Calculations on ScIrF6 (space group R-3) with HSE06 hybrid DFT yield a calculated smallest direct band-gap energy Eg,dir of 4.30 eV.

With HSE06 hybrid DFT, we obtain for Rb2CuInCl6 (space group #42) a calculated smallest direct band-gap energy Eg,dir of 2.79 eV.

Calculations on tetragonal LaSeF with HSE06 hybrid DFT yield a calculated smallest direct band-gap energy Eg,dir of 1.99 eV. Measurements on LaSeF (P4/nmm) find a band gap of 2.2 eV.

Calculations on K3Ag(CN)3 (space group #2) with DFT (PBEsol) yield a calculated smallest direct band-gap energy Eg,dir of 2.68 eV.

With r2SCAN meta-GGA, we obtain for ThTi2N4 (space group #62) a calculated smallest direct band-gap energy Eg,dir of 1.56 eV.

Calculations on RbBr3 (space group #166) with HSE06 hybrid DFT yield a calculated smallest direct band-gap energy Eg,dir of 3.29 eV.

Calculations on PbFeO3 (space group #146) with r2SCAN meta-GGA yield a calculated smallest direct band-gap energy Eg,dir of 0.69 eV.

Calculations on Ba4Cd3O4S3 (space group P63mc) with HSE06 hybrid DFT yield a calculated smallest direct band-gap energy Eg,dir of 3.06 eV.

Calculations on cubic RbMgF3 with HSE06 hybrid DFT yield a calculated smallest direct band-gap energy Eg,dir of 9.73 eV.

With HSE06 hybrid DFT, we obtain for BiHgOSeF (space group #129) a calculated smallest direct band-gap energy Eg,dir of 2.28 eV.

With r²SCAN+U, we obtain for farringtonite-type Co3(PO4)2 (space group P21/c) a calculated smallest direct band-gap energy Eg,dir of 3.58 eV.

Calculations on Fe2O3 (space group #2) with r2SCAN meta-GGA yield a calculated smallest direct band-gap energy Eg,dir of 0.94 eV. As measured, Fe2O3 (corundum, R-3c) has a smallest direct gap of 2.58 eV (photoelectrochemical spectral response).

With HSE06 hybrid DFT, we obtain for cubic perovskite AgNiF3 (space group Pm-3m) a calculated smallest direct band-gap energy Eg,dir of 3.74 eV and a mass density of 5.89 g/cm³.

With HSE06 hybrid DFT, we obtain for Zr5O8Se2 (space group #119) a calculated smallest direct band-gap energy Eg,dir of 2.26 eV.

Calculations on MgCuAs (space group P4/nmm) with HSEsol yield a calculated smallest direct band-gap energy Eg,dir of 0.43 eV, a mass density of 5.58 g/cm³ and a formation energy with respect to competing phases of 6 meV/atom.

With HSE06 hybrid DFT, we obtain for CsTaSe3 (space group #186) a calculated smallest direct band-gap energy Eg,dir of 0.54 eV.

Calculations on Li2FeGaO4 (space group #121) with HSE06 hybrid DFT yield a calculated smallest direct band-gap energy Eg,dir of 4.25 eV and a mass density of 3.91 g/cm³.

With r²SCANh, we obtain for kesterite-type Ag2ZnGeS4 a calculated smallest direct band-gap energy Eg,dir of 2.16 eV, a mass density of 4.66 g/cm³ and a formation energy with respect to competing phases of -20 meV/atom. When Ag2ZnGeS4 (tetragonal) is measured, the density is 4.6799 g/cm³ (calculated from X-ray cell). When Ag2ZnGeS4 (tetragonal, I-42m) is measured, the band gap is 2.5 eV.

Calculations on CsVCl3 (space group #194) with HSE06 hybrid DFT yield a calculated smallest direct band-gap energy Eg,dir of 4.42 eV.

Calculations on LiCuFe2TeS3 (space group #17) with r2SCAN meta-GGA yield a calculated smallest direct band-gap energy Eg,dir of 0.35 eV.

With HSE06 hybrid DFT, we obtain for T-YTaO4 (space group #88) a calculated smallest direct band-gap energy Eg,dir of 6.41 eV, a mass density of 7.52 g/cm³ and a formation energy with respect to competing phases of 21 meV/atom. Experimentally, YTaO4 (C2/c) has a band gap of 5.0 eV (transmittance). Experimentally, YTaO4 (phase not stated) has a density of 7.5 g/cm³ (Nb-activated phosphor).

Calculations on RbAsF6 (space group R-3) with HSE06 hybrid DFT yield a calculated smallest direct band-gap energy Eg,dir of 8.25 eV.

Calculations on La2GeBr2 (space group #166) with HSE06 hybrid DFT yield a calculated smallest direct band-gap energy Eg,dir of 0.84 eV.

Calculations on HgAu2SeS (space group #8) with HSE06 hybrid DFT yield a calculated smallest direct band-gap energy Eg,dir of 1.75 eV.